DFT results

* Ag(10-11) in R-3m, 9.8 Å film: r2SCAN meta-GGA work function 4.4 eV [experiment: Ag (fcc, Fm-3m): work function = 4.26 eV]
* Li3Ga2(0001) in R-3m, 18.4 Å film: DFT (PBE) work function 4.3 eV
* FeB-type TiSi in Pnma, (010) surface, 7.2 Å film: DFT (PBE) work function 3.9 eV
* δ′-NbN(10-10), 7.7 Å film: DFT (PBEsol) work function 3.7 eV [experiment: NbN (phase not stated): work function = 3.92 eV]
* Cu in Fm-3m, (110) surface, 8.8 Å film: DFT-LDA work function 4.6 eV [experiment: work function = 4.5 eV (single crystal, (110) face, angle-resolved photoemission)]
* hexagonal CuS(0001), 21.6 Å film: DFT (PBEsol) work function 3.8 eV
* PdNiGe2 in Pmn21, (100) surface, 3.5 Å film: DFT (PBEsol) work function 4.8 eV
* B2 RhAl(110), 17.0 Å film: DFT (PBEsol) work function 4.8 eV
* PdZnAl4(100) in I422, 6.2 Å film: WC work function 4.2 eV
* 1T-PtSSe, freestanding sheet, 4 layers: PBE+D3(BJ) (remark: doubtful) work function 4.3 eV
* MgZnO2, (110) film, about 8 Å thick ({100} on the underlying cubic axes), with Hg for the outermost Zn: DFT-LDA work function 3.6 eV
* Fe3Pt, (111) surface slab, about 11 Å thick, with Mn for the outermost Fe: revPBE work function 4.4 eV
* Pt4SSe7, Pt-site Sb (site 1 of 3) in a sheet, 1 in 8: DFT (PBEsol) (remark: doubtful) work function 4.6 eV
* Li3In in Fm-3m, (110) surface, 9.4 Å film: r2SCAN meta-GGA work function 3.6 eV
* Ru3Pt in Imm2, (100) surface, 5.4 Å film: DFT (PBEsol) work function 4.8 eV
* CoFe, (001) surface slab, about 8 Å thick ({110} on the underlying cubic axes), with Ru for the outermost Fe: r2SCAN meta-GGA (remark: doubtful) work function 5.4 eV
* TaAg(001) in P4/nmm, 18.1 Å film: r2SCAN meta-GGA work function 4.7 eV
* B1 GdN(001), 15.0 Å film: DFT (PBE) (remark: doubtful) work function 2.8 eV
* monoclinic Nb6C5(110), 4.5 Å film: DFT (PBE) work function 3.4 eV
* AgCuAl(100) in C2/m, 6.6 Å film: DFT (PBEsol) work function 4.6 eV
* PdNiSi2(110) in Pmc21, 8.8 Å film: DFT (PBEsol) work function 4.7 eV
* PdAu in Pm-3m, (110) surface, 6.8 Å film: DFT (PBE) work function 5.3 eV
* TiPtSi2(010) in Pmc21, 4.7 Å film: DFT (PBE) work function 4.7 eV
* MnPS3 in C2/m, freestanding sheet, 2 layers: DFT (PBE) (remark: not the ground state) work function 5.2 eV [experiment: MnPS3 (layered MPS3 structure, C2/m): work function = 5.45 eV (few layers, 13 layers, (001) face, ARPES secondary electron cutoff)]